Computed values

compound & symmetry & case & method & remark & result & expt. \\
\hline
tantalum pentoxide (Ta$_2$O$_5$) & Cmmm, #65 & - & DFT-PBE & - & mass per unit volume 7.410 g/cm^3; average distance from each atom to its closest neighbor 1.949 Å; lattice parameter a 3.871 Å; unit-cell parameter b 13.15 Å; unit-cell parameter c 3.891 Å; d$_{min}$(Ta–any atom) 1.915 Å & Ta2O5 (β, orthorhombic): density = 8.18 g/cm³ \\
lanthanum ferrite (LaFeO$_3$) & Pm$\bar{3}$m, #221 & - & DFT-PBE & - & magnetic moment 0.54 μB per atom & LaFeO3 (orthorhombic perovskite, Pnma): saturation moment per atom = 0.0088 μB (single crystal, in a saturating field, weak ferromagnetic moment of canted antiferromagnet) \\
WMo$_3$Te$_8$ & Imm2, #44 & - & rev-vdW-DF2 & - & lattice parameter a 3.535 Å; unit-cell parameter b 28.14 Å; unit-cell parameter c 6.123 Å; mass per unit volume 8.139 g/cm^3; average distance from each atom to its closest neighbor 2.732 Å & - \\
TaZrC$_2$ & R$\bar{3}$m, #166 & in the TaNbC$_2$ lattice & PET-OMat-S (machine-learned potential) & without LO-TO splitting & highest Γ-point phonon frequency 729 cm-1 & - \\
Cs$_4$Sn$_3$S$_3$ & Fmm2, #42 & - & DFT-PBEsol & - & heat of formation -0.64 eV atom⁻¹ & - \\
rhombohedral LaAlO3 & R-3c & +3% biaxial strain in the (11-20) plane, other dimensions held & mBJ & - & reciprocal of the direction-averaged inverse hole effective mass 1.579 m_0 & - \\
SrCu2O2 & I41/amd & +1% biaxial strain in the (001) plane & DFT (LDA) & - & calculated VBM–CBM gap 1.76 eV & SrCu2O2 (I41/amd): optical gap = 3.34 eV (at an unstated temperature, by spectroscopic ellipsometry, on a polycrystal) \\
NbW2MoSe8 & P-6m2 & on the lattice of NbW2MoS8 & DFT (LDA) & - & electronic DOS in a window of about ±0.4 eV centered on the Fermi energy 0.231 states/eV per atom & - \\
HgMgS$_2$ & P3m1, #156 & under uniaxial strain of +2% in the [0001] direction & DFT-PBE & - & calculated VBM–CBM gap 0.73 eV & - \\
BaAg$_2$As$_2$ & I4/mmm, #139 & under uniaxial strain of +3% in the [100] direction & SCAN & - & electronic DOS in a window of about ±0.2 eV centered on the Fermi energy 0.327 states/eV per atom & - \\
Cd$_3$S$_2$Se & I$\bar{4}$m2, #119 & - & PET-OMat-S (machine-learned potential) & - & bulk modulus B$_0$ 50 GPa & - \\
HfNb$_2$TiO$_8$ & Pm, #6 & under uniaxial strain of -2.4% in the [100] direction & SevenNet-0 (machine-learned potential) & - & volume per atom 12.0 Å3/atom & - \\
zinc-blende GaN & F-43m & - & DFT-PBE & - & mass per unit volume 5.907 g/cm^3; average distance from each atom to its closest neighbor 1.970 Å; lattice parameter a 4.549 Å; mean distance d$_{avg}$ of the 4 nearest atoms from the N site 1.970 Å & density = 6.095 g/cm³ (zincblende), a = 4.5 Å (zincblende, 298 K) \\
In$_2$ScAl$_2$N$_5$ & R3m, #160 & in the In$_2$GaAl$_2$N$_5$ lattice & DFT-PBE & - & calculated VBM–CBM gap 1.19 eV & - \\
In$_3$Cu$_5$O$_4$ & C2, #5 & - & DFT-PBE & - & volume per atom 17.7 Å3/atom & - \\
CdHgZnS$_3$ & P3m1, #156 & biaxially strained by -2.4% in the (0001) plane & DFT-PBEsol & - & calculated VBM–CBM gap 0.39 eV & - \\